Simulation summary

| formula | symmetry | case | experiment | method | remark | ε_s |
|---|---|---|---|---|---|---|
| Sn2HfSiO8 | Imm2 | - | - | PBEsol | - | 17.6 |
| CsInH4 | F-43m | - | - | LDA | - | 5.6 |
| Sc4SnO8 | C2/m | - | - | PBEsol | - | 15.6 |
| CuAlS2 | P63/mmc | - | CuAlS2 (I-42d): static permittivity = 7 | PBEsol | - | 9.9 |
| scheelite SrWO4 | I41/a | [110] axis strained uniaxially by -1.5% | unstrained SrWO4 (I41/a): static permittivity = 8.6 (powder, microwave permittivity measurement) | r²SCAN | - | 8.7 |
| CuBC4N4 | P-43m | - | - | BLYP | - | 3.2 |
| K2TlTaSe4 | I-42m | cell parameters taken from Rb2TlTaSe4 | - | r²SCAN | - | 13.3 |
| NaIrTe2 | P63/mmc | - | - | PBEsol | doubtful | 23.3 |